{"compound": "AuGeSb", "space_group": "F-43m", "method": "DFT (PBEsol)", "mean atomic volume [Å^3/atom]": 23}
{"compound": "orthorhombic HfSi", "space_group": "No. 65", "method": "optB88-vdW", "mean atomic volume [Å^3/atom]": 18, "measured": "HfSi (Pnma): volume = 16.97 Å³/atom (diffraction)"}
{"compound": "HfZr4Zn", "space_group": "P4/mmm", "method": "PET-OMat-S (machine-learned potential)", "mean atomic volume [Å^3/atom]": 22}
{"compound": "Ti5Li3", "space_group": "P4/mmm", "method": "r2SCAN meta-GGA", "mean atomic volume [Å^3/atom]": 18}
{"compound": "orthorhombic Sc2Se2Te", "space_group": "No. 71", "system": "+0.5% biaxial strain parallel to (001)", "method": "SCAN+rVV10", "mean atomic volume [Å^3/atom]": 27}
{"compound": "orthorhombic Al5Pt2Ni2Si3", "space_group": "No. 42", "method": "r2SCAN meta-GGA", "mean atomic volume [Å^3/atom]": 15}
{"compound": "tetragonal Ni4Rh", "space_group": "No. 139", "system": "-2% biaxial strain parallel to (001)", "method": "rVV10", "mean atomic volume [Å^3/atom]": 12}
{"compound": "tetragonal NiFeCu2Zr8", "space_group": "No. 89", "method": "HSE06 hybrid DFT", "mean atomic volume [Å^3/atom]": 19}
{"compound": "Pd6Si", "space_group": "P4/mmm", "system": "at 2 GPa", "method": "GFN1-xTB (tight binding)", "mean atomic volume [Å^3/atom]": 16}
{"compound": "monoclinic BiAu3S4", "space_group": "No. 12", "method": "r2SCAN meta-GGA", "mean atomic volume [Å^3/atom]": 22}
{"compound": "rhombohedral Al3GaBP5", "space_group": "No. 160", "system": "-1% biaxial strain parallel to (10-10)", "method": "DFT (PBEsol)", "mean atomic volume [Å^3/atom]": 18}
{"compound": "Ta2MoSi2", "space_group": "P4/mbm", "method": "HSE06 hybrid DFT", "mean atomic volume [Å^3/atom]": 15}